Simulation summary

optB88-vdW predicts that 211 MAX phase V2AlC (+1.5% uniaxial strain along [1-100]) has a density of states within about 0.2 eV of the Fermi level of 0.601 states/eV per atom, an energy relative to the unstrained cell of 2.463 meV/atom and a uniaxial stress, positive in tension of 4.167 GPa.

hybrid DFT (HSE06) predicts that ZnGeN2 (P6_3/mmc) (remark: without LO-TO splitting) has a top optical phonon of 1022 cm-1. When ZnGeN2 (Pna21) is measured, the highest zone-centre phonon is 785.9 cm⁻¹ (single crystal, polarized micro-Raman).

DD-r²SCANH predicts that AgCd2InS4 (I-42m) (-4.5% biaxial strain in the (001) plane) has a computed band gap of 2.07 eV.

SevenNet-l3i5 (machine-learned potential) predicts that HfMoCo4 (F-43m) (remark: without LO-TO splitting) has a top optical phonon of 344 cm-1.

DFT (r2SCAN) predicts that Cd4BeTe5 (R3m) has a volume of 32.7 Å³/atom.

HSE06+D3(BJ) predicts that InAlTe3 (C2/m) has a computed band gap of 0.48 eV.

DFT (r2SCAN) gives WCr2 (Fmmm) a computed band gap of 0.00 eV.

hybrid DFT (HSE06) predicts that SrLaAg2Sn2 (P-3m1) has a volume of 28.0 Å³/atom.

DFT (r2SCAN) gives Ti2N2S (P-3m1) a density of states within about 0.2 eV of the Fermi level of 0.033 states/eV per atom, a shear modulus (Hill average) of 86.49 GPa, a Young's modulus (Hill average) of 223.8 GPa, an elastic constant C11 of 297.6 GPa, an elastic constant C12 of 145.9 GPa and an elastic constant C13 of 111.9 GPa.

DFT-PBEsol gives L12 TiPt3 (-1% uniaxial strain along [111]) a volume of 14.8 Å³/atom. As measured, unstrained TiPt3 (Pm-3m) has a volume of 14.80 Å³/atom (diffraction).

DFT-PBEsol gives Ta5MoN6 (P-6) a bulk modulus of 325 GPa.

hybrid DFT (HSE06) predicts that Ta2MoRh (P4/mmm) has an energy of formation of -0.45 eV/atom.

DFT (r2SCAN) gives cubic InN a volume of 15.6 Å³/atom. As measured, InN (P63mc) has a volume of 15.39 Å³/atom (diffraction).

DFT (r2SCAN) predicts that ordered Nb2.5Ta0.5Sn (P-4m2) has an energy of formation of -0.21 eV/atom.

PBEsol+DMFT gives W3Fe5 (P4/mmm) a largest lasting moment of a d shell in the paramagnet of 1.513 μB and a largest instantaneous moment of a d shell of 2.168 μB.

TASK gives Na4OBrI (I4mm) a mean electron mass of 0.38 m_e.

MACE-MPA-0 (machine-learned potential) predicts that K2TlInBr4 (P2/m) has a lowest optical phonon at the zone centre (negative if imaginary) of 22.03 cm⁻¹.

DFT-PBEsol gives Ti4AuCu (P4/mmm) (on the lattice of Ti4NiCu) a resistivity times mean free path, ρλ (along c) of 23.06 10⁻¹⁶ Ω m².

hybrid DFT (HSE06) predicts that IrPt (Pmma) has a lowest optical phonon at the zone centre (negative if imaginary) of -34.67 cm⁻¹.

PET-OMat-S (machine-learned potential) predicts that La2AlCd (P4/mmm) has a volume of 29.0 Å³/atom.

HISS gives Ti2Nb2N3 (C2/m) a density of states within about 0.2 eV of the Fermi level of 0.337 states/eV per atom.

RPA@r²SCAN gives RuPtAl2 (P4/mmm) (remark: doubtful: it includes the strain energy of another functional's geometry) an energy of formation of -0.96 eV/atom.

PET-MAD-S 1.6 (machine-learned potential) predicts that TaGaP (P4/nmm) has an energy of formation of -0.54 eV/atom.

hybrid DFT (HSE06) predicts that MgSnS2 (R-3m) (at 2 GPa) has a computed band gap of 0.30 eV.